Within HSE, TiOs2Ge (Fm-3m) is found to have an average volume per atom of 13.9 Å3/atom.
B2PSb (R3m) (+1.5% biaxial strain in the (0001) plane) was studied in GGA-PBEsol, where its average volume per atom equals 15.1 Å3/atom.
CdSc3N (Pm-3m) was studied in MACE-MPA-0 (machine-learned potential), where its lowest q = 0 optical phonon frequency ν_opt (minus sign if imaginary) equals 141.2 cm-1.
Within r²SCAN, TaNb5Cd3Ag (Amm2) is found to have an average volume per atom of 18.8 Å3/atom.
Within HSE, Pb2GeSSe2 (I4mm) is found to have a formation energy per atom of -0.42 eV per atom.
Within GW (G₀W₀@r2SCAN), GeClI (Pnma) is found to have a theoretical band-gap energy of 3.71 eV.
Within r²SCAN, TiSiC2 (P3m1) (12 GPa) is found to have a lattice constant a of 3.195 Å, a unit-cell edge length c of 4.970 Å, a mass density of 3.777 g/cm^3, an average nearest-neighbour interatomic distance of 1.882 Å, a min. C–1NN distance of 1.845 Å and a maximum first-shell C–neighbour separation r_max of 2.076 Å.
Within PET-OMAD-S (machine-learned potential), BeZn2STe2 (P6_3mc) is found to have a formation energy per atom of -0.50 eV per atom.
Within HSE, WVN (C2/m) is found to have a theoretical band-gap energy of 0.00 eV.
CaNaSCl (R3m) was studied in LDA, where its average volume per atom equals 22.6 Å3/atom.
Within HISS+SOC, ZnAu2Al (P4/mmm) is found to have a theoretical band-gap energy of 0.00 eV.
Within DSH, ordered Mg0.25Cd0.25Zn0.5Te (R3m) is found to have a theoretical band-gap energy of 2.40 eV.
Within r²SCAN, CaLaPTe (R3m) is found to have a bulk modulus of 54 GPa.
Within PBEsol+DMFT, BaPdO3 (P6_3mc) is found to have a theoretical band-gap energy of 2.64 eV.
Within PET-OMAD-S (machine-learned potential), ordered Ga0.5Al0.5As0.5Sb0.5 (Pmc2_1) is found to have a G_Hill of 30.28 GPa, a modulus of elasticity (Hill average) of 76.88 GPa, a Poisson's ratio (Voigt–Reuss–Hill average) of 0.270, an empirical Vickers hardness estimate of 4.572 GPa, a polycrystalline longitudinal elastic wave velocity vl of 4.502 km s⁻¹ and a vt (polycrystal) of 2.528 km s⁻¹.
K2MgGeO4 (I-4) was studied in BEEF-vdW, where its electron effective mass m* equals 0.43 m_0.
B4As3P (Cm) was studied in MS-B86bl, where its average volume per atom equals 13.3 Å3/atom.
Within HSE, ZrGeO4 (I-4m2) is found to have a theoretical lowest direct bandgap of 5.238 eV.
Sr2AgAuO4 (C2/m) (+1% biaxial strain in the (100) plane) was studied in r²SCAN, where its average volume per atom equals 15.8 Å3/atom.
Ga3AlN4 (P3m1) (-2.4% biaxial strain in the (0001) plane) was studied in GGA-PBEsol, where its energy relative to the unstrained structure equals 18.54 meV/atom and its average of the two in-plane principal stresses (tension taken as positive) equals -11.39 GPa.
Measurements on PdCu3 (P4/mmm) find a volume of 12.50 Å³/atom (diffraction). Within GGA-PBEsol, PdCu3 (P63/mmc) is found to have an average volume per atom of 12.2 Å3/atom.
Within r²SCAN, Ca2Pd3Ag (R-3m) is found to have a lattice constant a of 5.528 Å, a unit-cell edge length c of 13.22 Å, a mass density of 7.223 g/cm^3 and an average nearest-neighbour interatomic distance of 2.878 Å.
Within GGA-PBEsol, Sc3GeS2 (P-3m1) is found to have a bulk modulus of 95 GPa.
Within GGA-PBEsol, KCs2BP2 (I4/mmm) (remark: without LO-TO splitting) is found to have a highest-frequency Γ mode without LO–TO splitting of 1107 cm-1.